Computed values

| Compound | Symmetry | Case | Method | Remark | Theoretical energy band gap [eV] | experimental value |
|---|---|---|---|---|---|---|
| In3GaSe3S | P3m1 | at a pressure of 1 GPa | rVV10 | doubtful: the gap is so narrow that the bands may be crossed or inverted | 0.1 | - |
| BP | P-6m2 | biaxially strained by +2% in the (0001) plane, cell otherwise fixed | HSE06@PBE | - | 1.1 | unstrained BP (zincblende, F-43m): band gap 2.1 eV (300 K) |
| ordered Hf0.5Zr0.5O2 | Pc | biaxial ε∥ = +1.6%, (001) plane | HSE06@PBE | - | 5.8 | - |
| TiO2 | P42/nmc | at the lattice parameters of HfO2 | GLLB-SC | - | 3.5 | unstrained TiO2 (phase not stated): band gap 3.1 eV (298 K) |
| ZrSiC2 | P63mc | biaxial ε∥ = -3%, (0001) plane | GW (G0W0 from PBE) | - | 1.0 | - |
| fcc Cu | - | uniaxially strained by +1.6% along [110], zero transverse strain | PBEsol | - | 0.0 | unstrained Cu (Fm-3m): band gap 0 eV (a metal, no gap) |
| Hf2TiSnS8 | Cm | biaxial ε∥ = +1.5%, (100) plane | PBEsol | doubtful: the gap is so narrow that the bands may be crossed or inverted | 0.1 | - |
| In3AuP4 | Pmmm | - | PBEsol | - | 0.0 | - |